{"formula": "monoclinic Cs3NaRe2N6", "sg": "Cc", "xc": "r2SCAN", "calculated energy gap [eV]": 1.83}
{"formula": "monoclinic Ag2CuF8", "sg": "P21/c", "xc": "r2SCAN", "calculated energy gap [eV]": 0.08}
{"formula": "Cd4TeSe3", "sg": "P-43m", "xc": "HSE06", "calculated energy gap [eV]": 1.40}
{"formula": "Tb2OBr3", "sg": "C2/m", "case": "start: r²SCAN", "xc": "GW (G0W0@r2SCAN)", "remark": "4f levels left out", "calculated energy gap [eV]": 1.94}
{"formula": "Ruddlesden–Popper Sr3Sn2O7", "sg": "Cmc21", "xc": "HSE06", "calculated energy gap [eV]": 4.12}
{"formula": "Al2SnSe", "sg": "I-42d", "xc": "HSE06", "calculated energy gap [eV]": 1.58}
{"formula": "β-As2Te3", "sg": "R-3m", "lab value": "As2Te3 (alpha, monoclinic, C2/m): band gap 0.46 eV", "xc": "r2SCAN+D4", "calculated energy gap [eV]": 0.33}
{"formula": "PbBi2MgTi2O9", "sg": "P1", "xc": "HSEsol", "calculated energy gap [eV]": 3.25}
{"formula": "Bi2Po3", "sg": "R-3m", "xc": "HSE06", "calculated energy gap [eV]": 0.00}
{"formula": "cubic Ru3Sn4Sb3", "sg": "Im-3m", "xc": "HSE06", "calculated energy gap [eV]": 0.35}
{"formula": "AlVO4", "sg": "Cmcm", "xc": "DD-RSH-CAM", "calculated energy gap [eV]": 6.46}
{"formula": "tetragonal AlBP2", "sg": "I-42d", "xc": "DD-r2SCANH", "calculated energy gap [eV]": 1.65}
{"formula": "tetragonal Ag2ZnSiTe4", "sg": "I-4", "xc": "TASK", "calculated energy gap [eV]": 1.66}
{"formula": "tetragonal Sc2O2Te", "sg": "I4/mmm", "xc": "HSE06", "calculated energy gap [eV]": 0.55}
{"formula": "rhombohedral Ti3B2C2", "sg": "R-3m", "xc": "PBEsol", "calculated energy gap [eV]": 0.00}
{"formula": "rhombohedral Ba6Sr3Pb3Cu6Sn6Sb2S32", "sg": "R3", "xc": "HSE06", "calculated energy gap [eV]": 2.14}
{"formula": "Y2Ir3Si", "sg": "R-3m", "xc": "r2SCAN+rVV10", "calculated energy gap [eV]": 0.00}
{"formula": "orthorhombic MoRe2Os", "sg": "Pmm2", "xc": "r2SCAN", "calculated energy gap [eV]": 0.00}
{"formula": "tetragonal V2O5", "sg": "P4/nmm", "lab value": "V2O5 (Pmmn): band gap 2.2 eV", "xc": "GW (G0W0@r2SCAN)", "calculated energy gap [eV]": 2.84}
{"formula": "orthorhombic Li5Si2B12", "sg": "Amm2", "xc": "HSE06", "calculated energy gap [eV]": 0.07}
{"formula": "Cu2O3", "sg": "Fdd2", "xc": "HSE06", "calculated energy gap [eV]": 1.54}
{"formula": "orthorhombic Ti2V3O10", "sg": "Pmn21", "xc": "r2SCAN+U", "calculated energy gap [eV]": 0.93}
{"formula": "MgTa2O6", "sg": "P42/mnm", "lab value": "band gap 4.28 eV (absorption edge in optical transmission)", "xc": "HSE06", "calculated energy gap [eV]": 4.44}
{"formula": "tetragonal AcBiO4", "sg": "I41/amd", "xc": "r2SCAN", "calculated energy gap [eV]": 0.00}
{"formula": "trigonal In2GaAsSe3", "sg": "P3m1", "xc": "HSE06+D3", "calculated energy gap [eV]": 1.28}
{"formula": "tetragonal CsAg3Hg2SnAs4Se12", "sg": "P-42c", "xc": "HSE06", "calculated energy gap [eV]": 1.79}
{"formula": "tetragonal ZrSiSe", "sg": "P4/nmm", "xc": "PBEsol", "calculated energy gap [eV]": 0.00}
{"formula": "BaGe2P2", "sg": "P42mc", "xc": "HSE06", "calculated energy gap [eV]": 1.24}
{"formula": "scheelite-type PbWO4", "sg": "I41/a", "lab value": "band gap 3.9 eV (scheelite)", "xc": "HSE06", "calculated energy gap [eV]": 4.42}
{"formula": "Sm2GeO5", "sg": "P21/c", "xc": "HSE06", "remark": "4f levels left out", "calculated energy gap [eV]": 5.66}
{"formula": "trigonal Mg2Ta2V2O9", "sg": "P-3c1", "xc": "HSE06", "calculated energy gap [eV]": 1.95}
{"formula": "orthorhombic Ge2N2Te", "sg": "Cmc21", "xc": "G0W0 with spin-orbit coupling", "calculated energy gap [eV]": 1.78}